First-principles data

* CuAl3As2Te2 (P-4m2): LDA volume 24.1 Å³ per atom
* Cu2Te3 (R-3m): r2SCAN+D3(BJ) volume 21.9 Å³ per atom
* Sn3ZnSe4 (R-3m): HSE06 volume 25.1 Å³ per atom
* MgCo6GaC2 (Fm-3m): PET-OMat-S (machine-learned potential) volume 10.5 Å³ per atom
* HfFe4Zr (F-43m): LDA (remark: doubtful) volume 12.9 Å³ per atom
* Sc2ZrTaN4 (P2/m), +1.5% uniaxial strain along [001]: r2SCAN volume 11.4 Å³ per atom
* CrIn (P4/nmm): PBEsol (remark: not the ground state; doubtful) volume 16.8 Å³ per atom
* Nb2Ti3V4 (P-3m1), -1% (0001) biaxial strain: r2SCAN+SOC volume 15.5 Å³ per atom
* AgCuIn (I4/mmm): PET-MAD-S 1.6 (machine-learned potential) volume 17.9 Å³ per atom
* Ti3NbAl2N2 (P3m1): PBEsol volume 13.1 Å³ per atom
* IrGe (Pnma): HSE06 volume 15.4 Å³ per atom; vs measured: volume = 15.37 Å³/atom (diffraction)
* face-centered cubic argon: r2SCAN+D3(BJ) volume 37.1 Å³ per atom
* PbHfN2 (P4/nmm): PBEsol volume 15.8 Å³ per atom
* ZrSi2 (zirconium disilicide) (P6222): PBEsol volume 16.3 Å³ per atom; vs measured: ZrSi2 (Cmcm): volume = 16.79 Å³/atom (diffraction)
* Re2Ag (Fmmm): PET-OMAD-S (machine-learned potential) volume 15.4 Å³ per atom
* La2Mo4O15 (P21/c), -0.5% (001) biaxial strain: PBEsol volume 14.4 Å³ per atom